First-principles data

At the LDA level, neutral V(Mn) in lanthanum manganese iron silicide (La₂MnFeSi₂) (P4̄m2) (24-atom supercell, elemental reference states) (remark: doubtful: it includes the strain energy of another functional's geometry) shows an E_form of 0.71 eV. According to PBE, neutral Ge(Pb) in lead germanide (PbGe) (F4̄3m) (32-atom cell, Pb-rich growth conditions) has an E_form of -0.75 eV. According to PET-MAD-S 1.6 (machine-learned potential), neutral Mo(Ag) in Mo-Ag compound Mo₃Ag (P2/m) (24-atom cell, Mo-rich growth conditions) has an E_form of 0.53 eV. According to LDA, neutral Sb(Ga) (site 2 of 3) in ordered Ga₀.₅Al₀.₅Sb (Pm) (24-atom supercell, elemental reference states) (remark: doubtful) has an E_form of 1.77 eV. At the PBEsol level, a neutral Ge vacancy (site 1 of 2) in SnGe3Si2N8 (C2) (28-atom cell, from the pure elements) shows an E_form of 8.36 eV. According to r2SCAN, neutral Al(P) (next to 3 Al and 1 In) in ordered In₀.₂Al₀.₈P₀.₆As₀.₄ (R3m) (40-atom supercell, elemental reference states) (remark: doubtful) has an E_form of 3.81 eV. At the AM05 level, a neutral Ca-on-Pb antisite in CaPbB4C4 (I422) (40-atom cell, from the pure elements) (remark: doubtful: it includes the strain energy of another functional's geometry) shows an E_form of -3.57 eV. According to PBEsol, neutral V(P) in cubic boron phosphide (32-atom cell, B-rich growth conditions) has an E_form of 5.07 eV. At the r2SCAN+D3(BJ) level, neutral V(Sn) (next to 6 S) in ordered SnS₁.₅Te₀.₅ (P3m1) (24-atom supercell, elemental reference states) (remark: doubtful: the cell, or its vacuum, may be too small for this result) shows an E_form of 3.29 eV. At the AM05 level, a neutral Mo vacancy in W4MoN5 (P-6m2) (40-atom cell, from the pure elements) (remark: doubtful: it includes the strain energy of another functional's geometry) shows an E_form of -0.53 eV. According to PW91, a neutral N vacancy (next to 3 Ga and 1 In) in InGaN2 (R3m) (28-atom cell, from the pure elements) (remark: doubtful: it includes the strain energy of another functional's geometry) has an E_form of 2.37 eV. According to WC, a neutral Si vacancy in stishovite (SiO2) (P42/mnm) (24-atom cell, Si-rich) (remark: doubtful: it includes the strain energy of another functional's geometry) has an E_form of 13.80 eV. At the WC level, neutral Hᵢ in ordered In₀.₈₇₅Al₀.₁₂₅N (P4̄2m) (32-atom supercell, elemental reference states) (remark: doubtful: it includes the strain energy of another functional's geometry) shows an E_form of 0.51 eV. According to PET-OMAD-S (machine-learned potential), neutral V(Hf) in hafnium titanium carbide (Hf₂TiC₃) (P3̄m1) (24-atom supercell, elemental reference states) has an E_form of 9.39 eV. At the PBEsol level, a neutral Mg vacancy (6-fold site) in Mg3Sb2 (C2/m) (under -2% of biaxial strain in the (10-10) plane, 30-atom cell, Mg-rich) shows an E_form of 1.78 eV. According to rev-vdW-DF2, neutral Wᵢ in ordered W₀.₅Mo₀.₅Te₂ (P6̄m2) (24-atom supercell, elemental reference states) has an E_form of 3.18 eV. According to LDA, neutral Se(Ni) in NiSe (nickel selenide) (R3m) (30-atom cell, Se-rich growth conditions) (remark: doubtful: it includes the strain energy of another functional's geometry) has an E_form of 1.93 eV. At the RPBE level, neutral V(Ge) (next to 3 Si and 1 Sn) in ordered Sn₀.₅Ge₀.₂₅Si₀.₂₅ (P3m1) (32-atom supercell, elemental reference states) (remark: doubtful: it includes the strain energy of another functional's geometry) shows an E_form of 1.15 eV. According to PBEsol, a neutral Sr vacancy in Sr2ZrTiO6 (I4/m) (40-atom cell, from the pure elements) (remark: doubtful) has an E_form of 8.83 eV. At the GFN1-xTB (tight binding) level, neutral V(Nb) in body-centered cubic niobium (32-atom supercell, elemental reference states) shows an E_form of 0.58 eV. When Nb (Im-3m) is measured, the vacancy formation energy is 2.65 eV (by positron annihilation). At the r2SCAN level, a neutral H interstitial in ScAl2N3 (P-3m1) (36-atom cell, from the pure elements) (remark: doubtful: it includes the strain energy of another functional's geometry) shows an E_form of 1.90 eV. At the PBE level, neutral Cu(Ag) in Pd-Ag-Cu compound PdAgCu₂ (P4/mmm) (32-atom supercell, elemental reference states) (remark: doubtful: it includes the strain energy of another functional's geometry) shows an E_form of -0.44 eV. According to PBE+D3(BJ), a neutral H interstitial in BiSeBr (Pnma) (24-atom cell, from the pure elements) has an E_form of 1.22 eV. At the PBEsol level, neutral Reᵢ in ReSTe (I4̄m2) (24-atom supercell, elemental reference states) shows an E_form of 4.30 eV.